First-principles data

- TaAg5Zn4 (P4/mmm): LDA atomic volume 14.9 Å3/atom
- Tl₂Cu₂ZrSe₄ (#12), ε_biax = -1% in the (001) plane: r²SCAN strain energy per atom 1.448 meV/atom, half-trace of the in-plane stress tensor (compression negative) -0.880 GPa
- VSTe (#166): r2SCAN+rVV10 (remark: doubtful: it includes the strain energy of another functional's geometry) E_f -0.78 eV/atom
- Lu₂Fe₂O₃Se₂ (#139): HSE net magnetization 0.89 μB per atom
- CuCo₃Al₂ (#123): MACE-MPA-0 (machine-learned potential) (remark: without LO-TO splitting) ω_max(Γ) 333 cm^-1
- TiNbSb (#129): GGA-PBEsol DOS within ~0.2 eV of EF 0.597 states/eV per atom
- zirconium monogermanide (#194), input structure: wurtzite (B4): LAK (remark: doubtful: it includes the strain energy of another functional's geometry) energy per atom referenced to the Pnma structure 408.1 meV/atom
- Si (Ia-3), +1.5% uniaxial strain along [110]: r²SCAN mass density 2.516 g/cm³, average distance from each atom to its closest neighbor 2.321 Å, shortest center-to-vertex distance in the Si coordination polyhedron 2.319 Å, d_max from Si to its first coordination shell 2.416 Å, average lateral strain -0.271 % [experiment: Si (Si-III (gamma), cubic, Ia-3): density 2.559 g/cm³ (metastable, after pressure release)]
- Cu₆SiGe (#25), -3% [100] uniaxial strain: r²SCAN atomic volume 11.9 Å3/atom
- rhombohedral elemental selenium (#148), P = 1.5 GPa: r2SCAN+D3(BJ) atomic volume 25.1 Å3/atom [experiment: Se (R-3) at ambient pressure: volume 27.51 Å³/atom (diffraction)]
- In₂SnGeO₇ (#8): SG4 me* 0.23 m_0
- Ni₃Au₄ (#139), uniaxial [100] strain of +2.4%, laterally clamped: PBEsol+DMFT largest paramagnetic-state d-shell local moment at long times 0.410 Bohr magnetons, largest instantaneous d-electron local moment 1.027 Bohr magnetons, effective mass enhancement 2.596